First-principles data

When trigonal LaAuCdAs2 (P3m1) is calculated with hybrid DFT (HSE06), the volume is 24.5 Å³ per atom.

When trigonal bismuth monosulfide (P-3m1) (+1.2% shear strain between [1-100] and [0001]) is calculated with DFT-LDA, the energy relative to the unstrained structure is 0.396 meV/atom and the shear stress σs is 0.410 GPa.

We ran DFT (r2SCAN) on BaHfV2O8 (P-3m1) and found that its isotropic shear modulus μ (Hill approximation) is 32.05 GPa, its Hill-averaged Young's modulus is 84.29 GPa, its elastic constant C11 is 141.1 GPa, its elastic constant C12 is 71.50 GPa and its elastic constant C13 is 42.22 GPa.

We ran DFT (PBEsol) on alpha-lithium nitride (+1% biaxial strain in the (0001) plane) and found that its volume is 11.0 Å³ per atom. When unstrained Li3N (P6/mmm) is measured, the volume is 11.36 Å³/atom (diffraction).

When rhombohedral In2BiTe (R-3m) is calculated with DFT (PBEsol), the formation energy per atom is -0.11 eV/atom.

We ran HSE06+D3 on triclinic C4Cl4S3 (P-1) (-0.75% biaxial strain in the (001) plane) and found that its calculated bandgap is 3.22 eV.

We ran DFT (PBEsol) on monoclinic Ni7Zn3 (C2/m) (no spin) and found that its density of electronic states g(E) within roughly 0.4 eV on either side of the Fermi level is 1.185 states/eV per atom and its total energy relative to the FM-initialised calculation is 5.12 meV per Ni atom.

When monoclinic Pb3Te2Br2 (C2/m) is calculated with MS1, the directionally averaged hole effective mass (harmonic mean) is 0.306 m0.

We ran DFT (PBEsol) on rhombohedral InGaMgO4 (R3m) and found that its elastic constant C33 is 238.4 GPa, its elastic constant C44 is 67.16 GPa, its Hill-averaged Poisson ratio is 0.330, its longitudinal sound velocity vl (polycrystalline) is 6.587 km/s, its speed of sound (shear waves, polycrystal) is 3.318 km/s and its Debye temperature from elastic constants is 488.5 K.

When tetragonal Hf2NbSb (P4/mmm) is calculated with DFT (r2SCAN), the formation energy per atom is -0.38 eV/atom.

When tetragonal carbon diselenide (P42/mnm) (at 2 GPa) is calculated with r2SCAN+rVV10, the effective mass of electrons is 0.69 m0.

When rhombohedral Sb6TeO12 (R-3) is calculated with MS2, the effective mass of electrons is 1.80 m0.

We ran hybrid DFT (HSE06) on tetragonal mercury chromite (I41/amd) (-1% biaxial strain in the (100) plane) and found that its volume is 11.5 Å³ per atom. In the lab, unstrained HgCr2O4 (Fd-3m) shows a volume of 11.53 Å³/atom (293 K, diffraction).

When triclinic FrCs3H4O4 (P1) (P1 order with 40% unlike pairs) is calculated with PET-MAD-S 1.6 (machine-learned potential), the relative energy vs. the P1 ordering with 50% heteroatomic pairs is 2.349 meV/atom.

When triclinic C2H6N10O2 (P-1) is calculated with GW (G0W0@HSE06), the calculated bandgap is 6.42 eV.

When monoclinic bismuth sulfide (P21/m) (on the lattice of Bi2Se3) is calculated with DFT (r2SCAN), the onset energy of strong light absorption (abs. coeff. 10/μm) is 2.259 eV, the R(589 nm) is 36.22 %, the refractive index at a wavelength of 589 nm is 3.997, the extinction coefficient at 589 nm is 0.310, the refractive index at a wavelength of 193 nm is 0.999 and the extinction coefficient at 193 nm is 1.527.

We ran PET-MAD-S 1.6 (machine-learned potential) on rhombohedral Ca4ZnPb2 (R-3m) and found that its elastic constant C44 is 23.50 GPa, its Hill-averaged Poisson ratio is 0.196, its longitudinal sound velocity vl (polycrystalline) is 3.639 km/s, its speed of sound (shear waves, polycrystal) is 2.239 km/s and its Debye temperature from elastic constants is 233.7 K.

We ran DFT (PBEsol) on monoclinic Ge10SiC (Cm) (at 2 GPa) and found that its volume is 20.0 Å³ per atom.

When tetragonal AgIn2AsSe2 (I-4m2) is calculated with WC, the formation energy per atom is -0.30 eV/atom.

When Cr2NbWN4 (P3m1) is calculated with DFT (PBEsol), the density of electronic states g(E) within roughly 0.2 eV on either side of the Fermi level is 0.430 states/eV per atom.

We ran evGW0@r2SCAN on triclinic C9H11NO3 (P1) and found that its calculated minimum direct band gap is 6.335 eV.

We ran DFT (r2SCAN) on tetragonal Rb2CoF4 (I4/mmm) (spins alternating (001) planes) and found that its max. atomic spin moment ms is 2.749 Bohr magnetons.

When hexagonal Zr4ZnC2Bi (P-6m2) is calculated with DFT-LDA, the density of electronic states g(E) within roughly 0.2 eV on either side of the Fermi level is 0.585 states/eV per atom.

When monoclinic CoPdNi4 (C2/m) (+3% uniaxial strain along [100]) is calculated with hybrid DFT (HSE06) (remark: doubtful: the cells may be in different spin or electronic states, so their differences needn't come from the stated change), the density of electronic states g(E) within roughly 0.2 eV on either side of the Fermi level is 0.224 states/eV per atom, the spin polarization P close to the Fermi level is -3.56 % and the max. atomic spin moment ms is 2.121 Bohr magnetons.